[DFT-LDA] Ag₂N₂C₂SO in Pm: volume = 15.4 Å³/atom
[r2SCAN meta-GGA] LiGeP2 in I-42d: volume = 20.7 Å³/atom
[r2SCAN meta-GGA] BaMg₂SeS₂ in Immm, +1.5% axial strain in the [001] direction: volume = 24.4 Å³/atom
[HSE06 hybrid DFT] Sc₂O₃ in R3̄: volume = 12.3 Å³/atom; vs expt.: Sc2O3 (Ia-3): volume 11.92 Å³/atom (diffraction)
[HISS] La₅ScIn₂N₂ in I4/mmm: volume = 25.5 Å³/atom
[MACE-MPA-0 (machine-learned potential)] ordered KSe₀.₅S₀.₅ in P6₃mc, (0001)-plane biaxial strain: +4.5%: volume = 35.9 Å³/atom
[PET-OMat-S (machine-learned potential)] NiAu3 in I4/mmm: volume = 16.2 Å³/atom
[SOGGA] LuNi₂Si₂ in I4/mmm, -2% axial strain in the [100] direction: volume = 13.9 Å³/atom